Simulation summary

Calculations on LiCu3Al4O8 [#5] with PBEsol yield a cell length a of 7.450 angstrom, a lattice parameter b of 7.562 angstrom, a unit-cell edge length c of 6.394 angstrom, a theoretical density of 3.997 g/cc, an average nearest-neighbor distance ⟨d_NN⟩ of 1.805 angstrom and a ∠(a, c) of the conventional cell of 90.09 deg.
Calculations on ZrCrCo2 [#186] with PBE yield a cell length a of 4.832 angstrom and a unit-cell edge length c of 16.20 angstrom.
Calculations on IrCoNiSi6 [#107] (at 6 GPa) with PBE yield a cell length a of 3.811 angstrom, a unit-cell edge length c of 16.65 angstrom, a theoretical density of 6.569 g/cc, an average nearest-neighbor distance ⟨d_NN⟩ of 2.325 angstrom, a minimum first-shell distance around Ir of 2.426 angstrom and a distance from iridium to the furthest atom in its first coordination sphere of 2.457 angstrom.
Calculations on NaSn2As2 [#166] with PBEsol yield a cell length a of 3.998 angstrom, a unit-cell edge length c of 27.48 angstrom, a theoretical density of 5.371 g/cc, an average nearest-neighbor distance ⟨d_NN⟩ of 2.761 angstrom, a minimum first-shell distance around Na of 3.073 angstrom and a distance from sodium to the furthest atom in its first coordination sphere of 3.073 angstrom. In the lab, it shows a = 4.004, c = 27.594 Å (trigonal layered, SnAs bilayers, hexagonal setting, powder XRD).